Calculations on a chromium-for-niobium substitution (site 1 of 2) in NbRh (Pmma) (substitution level 1/12) with hybrid DFT (HSE06) yield a DOS near E_F (about ±0.4 eV) of 0.659 states/eV per atom, a spin polarization P close to the Fermi level of -1.49 %, a cell spin magnetic moment of 3.185 μB and a largest local magnetic moment (spin contribution) of 3.561 μB.
Calculations on BaMgPdZn (R3m) with DFT-PBEsol yield a DOS near E_F (about ±0.4 eV) of 0.552 states/eV per atom.
Experimentally, Sr2Fe3O3S2 (Pbam) has an ordered moment of 3.6 μB (for Fe, 2 K, neutron powder diffraction). With DFT-PBEsol, we obtain for Sr2Fe3O3S2 (Pbam) a DOS near E_F (about ±0.4 eV) of 0.537 states/eV per atom, a spin polarization P close to the Fermi level of -42.15 % and a largest local magnetic moment (spin contribution) of 3.094 μB.
Calculations on a neutral barium vacancy in BaMnIrAs2 (I-4m2) (25-atom supercell) with DFT (r2SCAN) (remark: not the ground state) yield a DOS near E_F (about ±0.4 eV) of 0.585 states/eV per atom, a spin polarization P close to the Fermi level of 22.62 %, a cell spin magnetic moment of 13.96 μB and a largest local magnetic moment (spin contribution) of 3.534 μB.
With hybrid DFT (HSE06), we obtain for Cd substituting for In (12-fold site) in YAgIn5 (P4/mmm) (1 in 20) a DOS near E_F (about ±0.4 eV) of 0.356 states/eV per atom.
With HSE06+D3(BJ), we obtain for Mo3ReS6Te2 (P1) a DOS near E_F (about ±0.4 eV) of 0.179 states/eV per atom.
Calculations on a neutral platinum vacancy in PtPd3Al3Ge (R3) (32-atom supercell) with HISS yield a DOS near E_F (about ±0.4 eV) of 0.149 states/eV per atom.
With DFT (r2SCAN), we obtain for Ti12RuSi23 (P2) a DOS near E_F (about ±0.4 eV) of 0.396 states/eV per atom.
With hybrid DFT (HSE06), we obtain for a nickel-for-silicon substitution in Sc3Si2 (P4/mbm) (substitution level 1/12) a DOS near E_F (about ±0.4 eV) of 0.563 states/eV per atom.
With HSE06+D3(BJ), we obtain for a sulfur-for-selenium substitution (site 2 of 2) in PtSeTe (C2/m) (substitution level 1/12) a DOS near E_F (about ±0.4 eV) of 0.241 states/eV per atom.
Calculations on an antimony-for-ruthenium substitution in NbRu2Al (Fm-3m) (dopant: Sb, 12.5%) with SCAN yield a DOS near E_F (about ±0.4 eV) of 0.650 states/eV per atom.
With mBEEF, we obtain for Co6BSn2 (Fm-3m) a DOS near E_F (about ±0.4 eV) of 0.840 states/eV per atom, a spin polarization P close to the Fermi level of -60.70 % and a largest local magnetic moment (spin contribution) of 1.454 μB.
With DFT-PBEsol, we obtain for an aluminum-for-vanadium substitution in MgV2O4 (I41/amd) (substitution level 1/8) a DOS near E_F (about ±0.4 eV) of 0.568 states/eV per atom, a spin polarization P close to the Fermi level of 0.99 %, a cell spin magnetic moment of 1.519 μB and a largest local magnetic moment (spin contribution) of 1.464 μB.
With OFR2, we obtain for Sc substituting for Al (site 1 of 2) in D022 TiAl3 (I4/mmm) (1 in 27) a DOS near E_F (about ±0.4 eV) of 0.502 states/eV per atom.
With DFT (r2SCAN), we obtain for a neutral interstitial hydrogen atom in Ca3N (P63/mcm) (24-atom supercell) a DOS near E_F (about ±0.4 eV) of 0.446 states/eV per atom.
With DFT-PBEsol, we obtain for Zr2Ti3VC6 (P4/mmm) a DOS near E_F (about ±0.4 eV) of 0.281 states/eV per atom.
With hybrid DFT (HSE06), we obtain for a neutral lithium antisite on the manganese site in LiZrMn2Se6 (P-3m1) (30-atom supercell) a DOS near E_F (about ±0.4 eV) of 0.230 states/eV per atom, a spin polarization P close to the Fermi level of 86.42 %, a cell spin magnetic moment of 15 μB and a largest local magnetic moment (spin contribution) of 4.068 μB.
Calculations on a lead-for-niobium substitution in A15 Nb3Au (substitution level 1/24) with hybrid DFT (HSE06) yield a DOS near E_F (about ±0.4 eV) of 0.851 states/eV per atom.
With MS-B86bl, we obtain for an aluminum-for-tin substitution (site 2 of 2) in Sn3Sb2Se6 (P-31m) (substitution level 1/9) (remark: doubtful) a DOS near E_F (about ±0.4 eV) of 0.248 states/eV per atom.
With r²SCAN+rVV10, we obtain for an arsenic-for-tellurium substitution (site 3 of 3) in Hf2Nb2S5Te3 (Pm) (substitution level 1/6) a DOS near E_F (about ±0.4 eV) of 0.421 states/eV per atom.
Calculations on a neutral Zr vacancy in ZrMoS2Te2 (P3m1) (24-atom cell) with rVV10 yield a DOS near E_F (about ±0.4 eV) of 0.291 states/eV per atom.
With SG4, we obtain for a neutral yttrium antisite on the tin site in YRh2Sn (P4/mmm) (32-atom supercell) a DOS near E_F (about ±0.4 eV) of 0.501 states/eV per atom.
Calculations on a cadmium-for-gallium substitution in AgCu2GaS4 (Pmn21) (substitution level 1/4) with SG4 yield a DOS near E_F (about ±0.4 eV) of 0.676 states/eV per atom.
Calculations on Sr2SnSb2 (P4/mbm) with hybrid DFT (HSE06) yield a DOS near E_F (about ±0.4 eV) of 0.466 states/eV per atom.